Calculated properties

At the r2SCAN+D4 level, C4OS5 (space group No. 7) (at a pressure of 8 GPa) shows an electron band mass of 1.49 mₑ.
Experimentally, PdSb (P63/mmc) has a volume of 20.10 Å³/atom (diffraction). According to DFT (r2SCAN), sudburyite (PdSb) (space group No. 194) has a V/N of 20.6 A^3/atom.
At the OFR2 level, B20 CoSi (space group No. 198) (+1% strain applied along the [111] axis) shows a V/N of 10.5 A^3/atom.
According to DFT (r2SCAN), Al3BaMg (space group No. 119) has a stiffness matrix element C33 of 87.33 GPa, a stiffness matrix element C44 of 47.86 GPa, a polycrystalline Poisson's ratio ν (Hill average) of 0.200, a longitudinal wave velocity of the polycrystalline aggregate of 5.483 km s⁻¹, a vt (polycrystal) of 3.358 km s⁻¹ and a θD from the mean sound velocity of 376.8 K.